Computed values

ClMg₂P in R3m, No. 160; PBE+D3(BJ); density: 1.958 g/cc; average nearest-neighbor distance ⟨dNN⟩: 2.451 angstrom; a-axis length: 4.218 angstrom; cell length c: 19.00 angstrom; average distance from the Cl site to its 3 nearest neighbors: 2.612 angstrom
TaWCN in Cm; SevenNet-0 (machine-learned potential); cell volume per atom: 11 Å³ per atom
BInPSb in R3m, No. 160; optB88-vdW; softest optical mode frequency at q = 0 (negative if unstable): 64.21 cm^-1
MoSe₄W in Pmma, No. 51, biaxially strained by +1% in the (100) plane; PBE+D3(BJ); a-axis length: 12.71 angstrom; unit-cell edge length b: 3.313 angstrom; cell length c: 5.739 angstrom; density: 8.189 g/cc; average nearest-neighbor distance ⟨dNN⟩: 2.537 angstrom; shortest center-to-vertex distance in the W coordination polyhedron: 2.535 angstrom
CdZn3S2Se2 in P3m1; GW (G0W0 from PBE); calculated E_gap: 1.5 eV
Cr₂F₇K₃O₂ in C2/c, No. 15; PBE+U; a-axis length: 5.912 angstrom; unit-cell edge length b: 10.21 angstrom; cell length c: 14.64 angstrom; lattice angle β of the conventional cell: 90.70 degrees
Ga6Te3Se2S, sheet, +1.5% uniaxial strain along a shortest lattice vector; PBE0; calculated E_gap: 2.4 eV
CNbSiTa in P4/mmm, No. 123; LDA (VWN); average DOS within approximately ±0.2 eV of the Fermi level: 0.517 states/eV per atom; ⟨vF⟩: 5.928 10⁵ m/s
Ag₂I₃Rb in Cmcm, No. 63; GGA-PBEsol; calculated E_gap: 2.1 eV
AlN in Fm-3m; rev-vdW-DF2; cell volume per atom: 8 Å³ per atom; vs experimental value: AlN (P63mc): volume = 10.43 Å³/atom (diffraction)
SnGeO4 in Pmn21, -1% uniaxial strain along [100]; GGA-PBEsol; calculated direct band gap: 1.042 eV
Na2Te in Fm-3m; HSE06@PBE; calculated direct band gap: 2.718 eV
O₃ScY in Pm3̄m, No. 221; GGA-PBE; cell volume per atom: 13 Å³ per atom
FeNiO₂ in C2/m, No. 12, +1% strain applied along the [010] axis; LDA; magnetic moment: 0.0 μB/atom
PbTiO3 in Pm-3m, on the lattice of PbZrO3; GW (G0W0 from PBE); calculated direct band gap: 2.631 eV
InGa2Al2As5 in Cm, -1% biaxial strain in the (001) plane; GGA-PBE; hole effective mass (harmonic mean over directions): 0.109 mₑ; total energy per atom referenced to zero strain: 1.838 meV/atom; ⟨σ∥⟩ (tension positive): -1.163 GPa
AlCo in R-3m; GGA-PBEsol; bare c-axis plasma frequency ωp,c: 6.975 eV; directionally averaged resistivity–mean free path product: 7.088 10⁻¹⁶ Ω m²; ρλ figure of merit for basal-plane transport: 8.405 10⁻¹⁶ Ω m²; ρλ product along [001]: 5.396 10⁻¹⁶ Ω m²
CuSbSr in P6₃/mmc, No. 194; GGA-PBE; cell volume per atom: 27 Å³ per atom
Co₃Fe₂Mn₂Pt₇ in P4mm, No. 99; SevenNet-0 (machine-learned potential); second-order elastic constant C44: 77.18 GPa; Poisson's ratio (Voigt–Reuss–Hill average): 0.254; vL (polycrystal): 3.163 km s⁻¹; transverse wave speed cT in a polycrystalline solid: 1.817 km s⁻¹; θD from elastic constants: 250.8 K
Ga₄S₂SeTe in P3m1, No. 156; LDA; second-order elastic constant C33: 33.17 GPa; second-order elastic constant C44: 11.03 GPa; Poisson's ratio (Voigt–Reuss–Hill average): 0.245
CaClF in P4/nmm, No. 129; LDA; formation energy from the elements: -3.5 eV/atom
wurtzite CdS in P63mc, +1% uniaxial strain along [11-20]; GGA-PBEsol (remark: without LO-TO splitting); top zone-centre optical mode: 297 cm^-1; vs experimental value: CdS (F-43m): highest zone-centre phonon = 246 cm⁻¹ (film, 4.1 nm, 100 K, in situ resonant Raman)
Fe₃MnNi₄ in I4/mmm, No. 139, +1% strain applied along the [001] axis; MEAM (force field); cell volume per atom: 12 Å³ per atom
N₄NbTi₂V in R3m, No. 160; RPBE; average DOS within approximately ±0.2 eV of the Fermi level: 0.501 states/eV per atom